Simulation summary

When ScB2 (P6/mmm) is measured, the formation enthalpy is -307 kJ/mol (298 K, solute-solvent drop calorimetry). RPA@r2SCAN gives AlB2-type ScB2 (P6/mmm) a formation energy from the elements of -0.9 eV atom⁻¹.
DFT (PBEsol) gives Fe2Ga (I4/mcm) a formation energy from the elements of 0.1 eV atom⁻¹.
RPA@r2SCAN predicts that lithium borocarbide (P-6m2, #187) (remark: doubtful: it includes the strain energy of another functional's geometry) has a formation energy from the elements of -0.4 eV atom⁻¹.
DFT (PBEsol) gives Cd3Hg3S4Se2 (P3m1, #156) a formation energy from the elements of -0.4 eV atom⁻¹.
hybrid DFT (HSE06) gives Ca2RuZnO6 (I4/m, #87) a formation energy from the elements of -1.8 eV atom⁻¹.
MACE-MPA-0 (machine-learned potential) gives NaZn2GaO4 (I-42m, #121) a formation energy from the elements of -1.8 eV atom⁻¹.
DFT (r2SCAN) gives Mg5TiSn2 (C222, #21) a formation energy from the elements of -0.1 eV atom⁻¹.
PET-OMAD-S (machine-learned potential) predicts that Rb2KIrBr6 (Fm-3m) has a formation energy from the elements of -1.2 eV atom⁻¹.
DFT (r2SCAN) gives Zr2AlO (P63/mmc, #194) a formation energy from the elements of -1.5 eV atom⁻¹.
hybrid DFT (HSE06) gives HfNbFe (Imma) a formation energy from the elements of 0.3 eV atom⁻¹.
DFT (PBEsol) gives ReSTe (F-43m) a formation energy from the elements of -0.4 eV atom⁻¹.
DFT (r2SCAN) predicts that BaMgTe2 (R3m) has a formation energy from the elements of -1.4 eV atom⁻¹.
In the lab, In2Te (orthorhombic, Pnnm) shows a formation enthalpy of -0.276 eV/atom (298 K). optB86b-vdW gives In2Te (Cmcm, #63) (remark: doubtful: it includes the strain energy of another functional's geometry) a formation energy from the elements of -0.2 eV atom⁻¹.
DFT (r2SCAN) predicts that PbLaZnNbO6 (R3, #146) has a formation energy from the elements of -2.6 eV atom⁻¹.
DFT (PBEsol) gives In2Ga4P3Sb3 (P3m1, #156) a formation energy from the elements of -0.2 eV atom⁻¹.
DFT (r2SCAN) predicts that Mg3Cu2Zn (Cmmm, #65) has a formation energy from the elements of -0.1 eV atom⁻¹.